Calculated properties

L12 TaRh3, +1.2% uniaxial strain along [001] by r²SCAN -> atomic volume 14.5 A^3/atom; vs measured: unstrained TaRh3 (Pm-3m): volume = 14.38 Å³/atom (diffraction)
La4NiAl3 (Pmm2, #25), on the lattice of La4NiGa3 by GGA-PBEsol -> lowest optical phonon frequency at Γ (imaginary shown as negative) -28.75 1/cm
BaNi2Ga2 (C2/m, #12) by PBEsol+DMFT -> largest lasting magnetic moment of any d shell in the paramagnetic regime 0.065 Bohr magnetons, max. d-shell μ_inst 0.964 Bohr magnetons, quasiparticle mass enhancement 1/Z 1.193
chalcopyrite Ga0.5Al0.5N, +0.8% biaxial strain in the (100) plane by optB88-vdW -> calculated min. direct gap 3.034 eV
ZrSSe (Pmn21), on the lattice of TiSSe by LDA -> density of states N(E) averaged over approximately E_F ± 0.4 eV 0.198 states/eV per atom
YNbN2 (P63/mmc, #194) by r2SCAN+SOC -> heat of formation -1.66 eV/atom
CaZn2SSe2 (I-4m2, #119) by PET-OMAD-S (machine-learned potential) -> heat of formation -1.00 eV/atom
Co2AgAl (P3m1, #156), +2% uniaxial strain along [1-100], other dimensions held by AM05 -> density of states N(E) averaged over approximately E_F ± 0.2 eV 0.826 states/eV per atom, mean Fermi speed 2.888 10⁵ m/s, spin polarisation of the electronic states near the Fermi level -50.80 %, maximum local spin moment 1.827 Bohr magnetons
La2InGe (P4/mmm, #123) by r²SCAN -> lowest optical phonon frequency at Γ (imaginary shown as negative) 58.91 1/cm
copper indium oxide (Pna21, #33) by GGA-PBEsol -> ρ 6.217 g/cm^3, mean NN distance 1.925 angstrom, unit-cell edge length a 6.041 angstrom, lattice parameter b 6.665 angstrom, unit-cell parameter c 5.582 angstrom, mean distance between the indium site and the 4 closest atoms 2.095 angstrom
Ba3As2Bi (P-62m, #189) by r²SCAN -> hole effective mass (harmonic mean over directions) 0.684 m0
MgPb2SnTe4 (P2/m, #10) by LDA -> heat of formation -0.47 eV/atom